DFT results

According to HSE06+D3, 3R-GaSe (external pressure of 1.5 GPa) has a volume of 23.7 Å³ per atom. In the lab, GaSe (P63/mmc) at ambient pressure shows a volume of 24.24 Å³/atom (diffraction).

According to HSE06, BeHg2ZnTe4 (beryllium mercury zinc telluride) (P-4m2) has a computed band gap of 1.18 eV.

According to LDA, intermetallic MnCo2Mg3 (P4/mmm) (using the MnCo2Tl3 cell parameters) has a net moment of 1.17 μB per atom.

According to DSH, zinc-blende MgSe (+3% equibiaxial strain in (001), other strain components zero) has a computed band gap of 4.18 eV. Experimentally, unstrained MgSe (zincblende, F-43m) has a band gap of 4.0 eV.

At the PET-MAD-S 1.6 (machine-learned potential) level, Ti4W5 (I4/mmm) (+2.4% uniaxial strain along [100]) shows a volume of 16.3 Å³ per atom.

According to TASK, LiFeHfZrO6 (R3) has a largest spin moment on one atom of 4.259 μB.

At the PBEsol level, HfZrC2 (hafnium zirconium carbide) (P-3m1) shows a density of states within about 0.4 eV of the Fermi level of 0.174 states/eV per atom and an energy relative to the P63/mmc order of 5.943 meV/atom.

At the r2SCAN-L level, ZrW4Se10 (zirconium tungsten selenide) (P-3m1) (remark: doubtful: it includes the strain energy of another functional's geometry) shows an energy of formation of -0.49 eV per atom.